First-principles data

r2SCAN meta-GGA predicts that an antimony atom occupying an arsenic lattice site in Cu3AsSe4 in #215 (1 out of 8) has a cell length a of 5.568 angstrom, a mean dopant–neighbour distance over the 4 closest atoms of 2.614 angstrom and a lattice volume change on a per-atom basis of 0.644 %. GAM predicts that ScNiSn in Pnma has a density of states N(E) averaged over approximately EF ± 0.4 eV of 0.682 states/eV per atom. PET-OMat-S (machine-learned potential) gives V2MoSi in #131 a c44 of 100.8 GPa, a Hill-averaged Poisson ratio of 0.265, a longitudinal wave velocity of the polycrystalline aggregate of 7.139 km s⁻¹, a vt (polycrystal) of 4.035 km s⁻¹ and an elastic Debye temperature θD of 559.3 K. vdW-DF2 gives an indium atom occupying an aluminum lattice site in Heusler TiCu2Al (1 out of 8) a density of states N(E) averaged over approximately EF ± 0.4 eV of 0.492 states/eV per atom. EAM (force field) gives the TaCoCuAl (110) surface in #216 (4.2 Å thick) a surface energy per unit area of 1.46 J/m^2. HSE06 hybrid DFT predicts that Nb4AlSiC2 in #187 (remark: doubtful: it includes the strain energy of another functional's geometry) has a formation enthalpy of -0.68 eV per atom. DFT-LDA gives a neutral vacancy on the strontium sublattice in SrPd2S4 in #11 (pure-element reservoirs, 28-atom supercell) (remark: doubtful: it includes the strain energy of another functional's geometry) a ΔEf of 6.02 eV. vdW-DF2 gives BaPt2Sb2 in #12 a density of states N(E) averaged over approximately EF ± 0.2 eV of 0.567 states/eV per atom. r2SCAN+SOC predicts that a lithium atom occupying a zinc lattice site in HfCu4Zn4 in #139 (1 out of 12) has a density of states N(E) averaged over approximately EF ± 0.4 eV of 0.302 states/eV per atom. GFN1-xTB (tight binding) gives open-framework Si (Si24) a volume of 23.7 Å³ per atom. When Si (Fd-3m) is measured, the volume is 20.02 Å³/atom (diffraction). vdW-DF2 predicts that Sr4Ni2AgAuAl8 in #8 has a density of states N(E) averaged over approximately EF ± 0.4 eV of 0.466 states/eV per atom. DFT (PBEsol) gives MgMo2Si2 in #127 a softest optical mode frequency at q = 0 (negative if unstable) of 150.0 cm⁻¹.